When AgBr3(11-20) (space group #166) (film thickness 6.3 Å) is calculated with HSE, the calculated band gap is 2.04 eV.

When Ba6Al3InO12 (space group Amm2) is calculated with GGA-PBEsol, the calculated band gap is 1.27 eV.

We ran DFT-LDA on TiRhAs (space group #216) and found that its calculated band gap is 0.77 eV.

We ran HISS on ordered PbSe0.5Te0.5(101) (space group #141) (film thickness 11.2 Å) and found that its calculated band gap is 1.34 eV. In the lab, bulk PbSe0.5Te0.5 (alloy, Fm-3m) shows a band gap of 0.3 eV (300 K, optical gap).

We ran BEEF-vdW on Ag2HgSnS3Te(010) (space group #8) (film thickness 16.3 Å) and found that its calculated band gap is 0.73 eV.

When HfTiAu2 (space group C2/m) is calculated with PBEsol+DMFT, the calculated band gap is 0.00 eV.

When ScNbCo2(110) (space group #123) (film thickness 4.3 Å) is calculated with GGA-PBEsol, the calculated band gap is 0.00 eV.

We ran HISS on MgIn2Po4(101) (space group #121) (film thickness 5.7 Å) and found that its calculated band gap is 1.55 eV.